DFT results

PBEsol predicts that anti-NiAs-type niobium nitride has a lowest optical phonon frequency at Γ (imaginary shown as negative) of 178.2 cm^-1.
vdW-DF-cx predicts that monoclinic YLiO$_{2}$ (space group #14) ((001)-plane biaxial strain: +2.4%) has a m$_{e}$* of 0.47 mₑ.
PBEsol gives Ruddlesden–Popper Co$_{2}$Sr$_{3}$O$_{5}$Cl$_{2}$ ((001)-plane biaxial strain: +1%) a cell length a of 3.839 angstrom, a unit cell dimension c of 23.81 angstrom, a density of 5.031 g/cc, an avg. NN distance r$_{NN}$ of 2.237 angstrom, a shortest Co–X distance (X in the first shell) of 1.814 angstrom and a maximum first-shell Co–neighbour separation r$_{max}$ of 1.934 angstrom. In the lab, unstrained Co2Sr3O5Cl2 (I4/mmm) shows a = 3.914, c = 24.01 Å (diffraction).
LDA predicts that SeS2 (space group C2) (-1% biaxial strain in the (010) plane) has an atomic volume of 21.1 Å^3/atom.
PBE gives Co$_{2}$Ag$_{2}$AlP (cobalt silver aluminum phosphide) (space group #156) a theoretical VBM–CBM gap of 0.00 eV.
GFN1-xTB (tight binding) predicts that AlB$_{5}$P$_{6}$ (space group #38) (at 0.5 GPa) has an atomic volume of 17.1 Å^3/atom.
PW91 predicts that NaAuO2 (space group P-1) (on the lattice of NaMnO2) has an orientationally averaged effective hole mass (harmonic average) of 2.362 mₑ.
PBEsol predicts that C11b molybdenum digermanide ((001)-plane biaxial strain: -1%) has a lowest optical phonon frequency at Γ (imaginary shown as negative) of 200.8 cm^-1.
SevenNet-0 (machine-learned potential) predicts that InGa$_{2}$N$_{3}$ (indium gallium nitride) (space group #8) (+2% biaxial strain parallel to (100), zero out-of-plane strain) has a strain energy of 11.14 meV/atom and a mean biaxial stress (tension positive) of 6.509 GPa.
PBEsol gives YRu$_{3}$Si$_{2}$ (yttrium ruthenium silicide) (space group #191) ((10$\bar{1}$0)-plane biaxial strain: -1.5%) (remark: doubtful) a DOS within ~0.2 eV of E$_{F}$ of 0.764 states/eV per atom.
SevenNet-0 (machine-learned potential) gives Cr2MnP3 (space group P-3m1) (remark: doubtful: it relaxed to a cell whose proportions differ from the given one's by over 8%) a Voigt–Reuss–Hill shear modulus of 67.18 GPa, an E$_{Hill}$ of 177.1 GPa, a stiffness matrix element C11 of 193.2 GPa, a stiffness matrix element C12 of 111.6 GPa, a stiffness matrix element C13 of 162.9 GPa and a stiffness matrix element C33 of 299.5 GPa.
PBE gives Pd$_{7}$Al$_{2}$Ga$_{2}$ intermetallic (space group #187) (at the lattice parameters of Ni$_{7}$Al$_{2}$Ga$_{2}$) a DOS within ~0.4 eV of E$_{F}$ of 0.317 states/eV per atom.
PBEsol predicts that B2 ruthenium aluminide has an atomic volume of 13.2 Å^3/atom. Measurements on it find a volume of 13.39 Å³/atom (diffraction).
PW91 predicts that lithium calcium germanate (space group #121) has an atomic volume of 11.2 Å^3/atom. Experiment gives it a volume of 10.89 Å³/atom (diffraction).
PBEsol gives ordered Sn$_{0.5}$Si$_{0.5}$O$_{2}$ (space group #82) (+1% biaxial strain parallel to (110), zero out-of-plane strain) (remark: without LO-TO splitting) a maximum zone-center phonon frequency (no LO-TO splitting) of 939 cm^-1.
r2SCAN predicts that B2 ZnAu (space group #221) has a stiffness matrix element C44 of 51.87 GPa and a polycrystalline Poisson's ratio ν (Hill average) of 0.421. As measured, it has a C44 of 66.6 GPa (single crystal, 0 K, resonant ultrasound spectroscopy).
PBE predicts that In$_{2}$BAs$_{3}$ (space group #156) (+3% biaxial strain parallel to (0001), zero out-of-plane strain) has an avg. NN distance r$_{NN}$ of 2.426 angstrom, a shortest In–X distance (X in the first shell) of 2.638 angstrom and a maximum first-shell In–neighbour separation r$_{max}$ of 2.697 angstrom.
SCAN gives AuPd$_{4}$ intermetallic (space group #166) (at the lattice parameters of AuAg$_{4}$) a theoretical VBM–CBM gap of 0.00 eV.
r2SCAN predicts that ordered NbAs$_{0.375}$P$_{0.625}$ (space group #8) ((001)-plane biaxial strain: +2%) has an atomic volume of 17.0 Å^3/atom.
PBEsol predicts that MgScAlO$_{4}$ (magnesium scandium aluminum oxide) (space group #160) (+0.8% [11$\bar{2}$0] uniaxial strain) has an atomic volume of 10.8 Å^3/atom.
Stillinger-Weber (force field) gives ordered Cd$_{0.5}$Hg$_{0.5}$Se (space group #156) (+2.4% axial strain along [1$\bar{1}$00] at fixed cross-section) (remark: without LO-TO splitting) a maximum zone-center phonon frequency (no LO-TO splitting) of 244 cm^-1.
PET-MAD-S 1.6 (machine-learned potential) gives ordered InP$_{0.5}$Sb$_{0.5}$ (space group #156) (at 3 GPa) (remark: without LO-TO splitting) a maximum zone-center phonon frequency (no LO-TO splitting) of 313 cm^-1.
HSE06@PBE gives Ga$_{2}$NCl (space group #31) a theoretical VBM–CBM gap of 2.61 eV.
PBEsol gives V$_{4}$CN$_{3}$ (space group #65) a DOS within ~0.2 eV of E$_{F}$ of 0.746 states/eV per atom.